Computed values

At the r2SCAN level, a neutral O vacancy in β-Ga2O3 [C2/m] shows a net magnetic moment of the vacancy supercell relative to the pristine supercell of 0.00 μ_B.

According to r²SCAN+rVV10, a (1 1 1)-oriented double perovskite ReBa$_2$NaO$_6$ surface (remark: about 1.9 eV more on a face of like energy) has an E$_{vac}$ − E$_{CBM}$ (semilocal DFT) of 1.67 eV and a semilocal IP of 4.00 eV.

At the r2SCAN level, FeB-type LaSi shows a K$_0$ of 70 GPa.

According to r2SCAN, ζ-Zn$_{13}$Mn has a density of 7.29 g/cm3, an E$_{coh}$ of 1.56 eV atom⁻¹ and a DOS at the Fermi level of 0.232 per eV per atom.

According to HSE06+D3, HfSe3 [P21/m] has a V/N of 22 Å3/atom.

According to r²SCAN+U+rVV10, orthorhombic MnSeO$_4$ [Pnma, #62] has a theoretical direct band gap of 2.57 eV and a theoretical E$_{gap}$ with SO coupling of 2.47 eV.

According to r²SCAN+rVV10, CrSiTe3 [R-3] has a net magnetization of 0.6 μB per atom. As measured, CrSiTe3 (R-3) has a saturation moment per atom of 0.56 μB (single crystal, 2 K, vibrating sample magnetometry).

According to RPBE, a (0 1 0)-oriented orthorhombic Ti$_2$MgN$_3$ surface [Pnma, #62] (remark: on (010), with the saddle 0.12 eV below the gas) has a DFT-RPBE H$_2$O dissociation barrier starting from the gas-phase molecule of 0.00 eV.